Computed values

We ran r²SCAN on a (1 0 0)-oriented surface of CaGa₃Al (I4mm, No. 107) (6.5 Å thick) and found that its mean distance to the nearest neighbour is 2.726 Å, its distance between the film's outermost nuclei is 4.702 Å and its shortest distance between two atoms is 2.583 Å.
When AuCl₂ (gold dichloride) (Cmce, No. 64) is calculated with vdW-DF3-opt2, the density of states within about 0.4 eV of the Fermi level is 0.510 states/eV per atom.
When Ni on the Cu site (Ni_{Cu}) in Hf₃Cu (P4/mmm, No. 123) (1 in every 8 substituted) is calculated with r²SCAN, the density of states within about 0.4 eV of the Fermi level is 0.864 states/eV per atom.
We ran PBEsol on Ir₂Ni₃ (R3̄m, No. 166) and found that its transverse speed of sound in a polycrystal is 3.016 km/s and its elastic Debye temperature is 436.0 K.
When a (0 0 1)-oriented surface of ZrFe₄Si₂ (P4₂/mnm, No. 136) (3.7 Å thick) is calculated with PBEsol+SOC, the density of states within about 0.2 eV of the Fermi level is 1.389 states/eV per atom, the largest spin moment on one atom is 2.572 μB and the largest orbital moment on one atom, in size is 0.080 μB.
We ran vdW-DF-cx on a (1 1 0)-oriented surface of VW₂Cr₃ (P4/mmm, No. 123) (4.2 Å thick) (remark: doubtful: it includes the strain energy of another functional's geometry) and found that its surface energy is 3.67 J/m².
When a (112̄0)-oriented surface of Fe₃Co₅ (P3m1, No. 156) (4.9 Å thick) is calculated with HSE06 (remark: doubtful: it includes the strain energy of another functional's geometry), the surface energy is 1.02 J/m².
We ran ωB97X on AgCdAlTe₃ (Cm, No. 8) and found that its computed widest gap near the Fermi level is 5.675 eV and its computed gap between filled and empty levels is 5.675 eV.
When BN (P-6m2) is measured, the optical gap is 6.04 eV (deep-UV cryogenic micro-photoluminescence of the exciton). We ran DSH on BN (boron nitride) (P6̄m2, No. 187) and found that its computed widest gap near the Fermi level is 6.813 eV and its computed gap between filled and empty levels is 6.813 eV.
We ran AM05 on Ba₂TiRuO₆ (Fm3̄m, No. 225) and found that its volume is 12.5 Å³ per atom.
We ran PET-OMAD-S (machine-learned potential) on a (1 0 0)-oriented surface of SrAu₂ZnSn (I4̄m2, No. 119) (8.8 Å thick) and found that its surface energy is 0.76 J/m².
When a (1 0 0)-oriented surface of PdCuAsO (P4/nmm, No. 129) (3.9 Å thick) is calculated with r²SCAN, the mean distance to the nearest neighbour is 2.125 Å, the distance between the film's outermost nuclei is 2.537 Å and the shortest distance between two atoms is 1.900 Å.
When Sc₃TiN₄ (Pm3̄m, No. 221) is calculated with r²SCAN, the density of states within about 0.4 eV of the Fermi level is 0.168 states/eV per atom.
We ran PBEsol on K₅H₃F₂ (C2/m, No. 12) (remark: without LO-TO splitting) and found that its top optical phonon is 747 cm⁻¹.
We ran rVV10 on the neutral S vacancy (V_{S}) (site 6 of 7) in NbW₃S₇Se (Cm, No. 8) (pure-element reservoirs, 24-atom supercell) and found that its defect formation energy is 2.98 eV.
When Ti₂Pt₂CoCu₃ (Pm, No. 6) is calculated with HSE06, the energy of formation is -0.39 eV per atom.
When Ir2CoAl3 (P4/mmm) is calculated with r²SCAN, the density of states within about 0.4 eV of the Fermi level is 0.193 states/eV per atom, the spin polarisation near the Fermi level is 37.00 % and the largest spin moment on one atom is 0.688 μB.
When a (1 1 0)-oriented surface of Ti₄CrPd₃ (P4/mmm, No. 123) (8.3 Å thick) is calculated with PBEsol, the surface energy is 2.11 J/m².
When a neutral C interstitial in BaMg2PtAu (I4mm) (25-atom cell) is calculated with HSE06, the density of states within about 0.4 eV of the Fermi level is 0.336 states/eV per atom.
We ran PBEsol on SrCa5Zn6 (Cmmm) and found that its energy of formation is -0.19 eV per atom.
When TiRu₂Pt₂Al₃ (P4mm, No. 99) is calculated with PBEsol, the computed band gap is 0.00 eV.
We ran rev-vdW-DF2 on an atomically thin sheet of Sn₄PtS₅Se₅ (Cm, No. 8) (2-layer-thick film) and found that its mean electron mass is 0.42 electron masses.
We ran r²SCAN on Pd on the Rh site (Pd_{Rh}) (site 1 of 2) in Rh₃Ni₂CuAl₆ (C2/m, No. 12) (1 in every 9 substituted) and found that its density of states within about 0.4 eV of the Fermi level is 0.423 states/eV per atom.
When Ga on the Zn site (Ga_{Zn}) in Ti₂PdZn (F4̄3m, No. 216) (1 in every 8 substituted) is calculated with r²SCAN, the density of states within about 0.4 eV of the Fermi level is 0.723 states/eV per atom, the spin polarisation near the Fermi level is 55.14 %, the net spin moment of the cell is 19.78 μB and the largest spin moment on one atom is 1.298 μB.
We ran HSE06 on Te on the As site (Te_{As}) (next to 4 In) in In₄Ga₃As₃Sb₄ (P1, No. 1) (1 in every 6 substituted) (remark: doubtful: it includes the strain energy of another functional's geometry) and found that its substitution energy is 0.56 eV.
We ran TASK on Te on the Br site (Te_{Br}) (3-fold site) in Rb₂PoBr₆ (I4/m, No. 87) (1 in every 24 substituted) and found that its net spin moment of the cell is 1.005 μB and its largest spin moment on one atom is 0.536 μB.
We ran PBEsol on Ga on the Sn site (Ga_{Sn}) in a sheet of HfMoSn₂Se₈ (1 in every 6 substituted) (remark: doubtful: the cells may differ in a second way, such as a distortion that only some of them made, so their differences needn't come from the stated change) and found that its density of states within about 0.4 eV of the Fermi level is 0.400 states/eV per atom.
When GdCoPb₂Si (Fmm2, No. 42) is calculated with PBEsol, the net moment is 1.38 μB per atom.
We ran PET-OMat-S (machine-learned potential) on Pb on the Y site (Pb_{Y}) (site 2 of 3) in monoclinic yttrium sesquioxide (1 in every 12 substituted) and found that its substitution energy is 7.07 eV.
We ran LDA on a (101̄0)-oriented surface of Cs₂ScCoBr₆ (P3̄m1, No. 164) (13.1 Å thick) and found that its largest spin moment on one atom is 1.965 μB.
When Cu on the Pt site (Cu_{Pt}) in WRhPtNi (I4̄m2, No. 119) (1 in every 8 substituted) is calculated with r²SCAN+rVV10, the density of states within about 0.4 eV of the Fermi level is 0.659 states/eV per atom.
When a (1 1 0)-oriented surface of Ba₂SrMg (P4mm, No. 99) (9.0 Å thick) is calculated with LDA, the work function is 1.16 eV.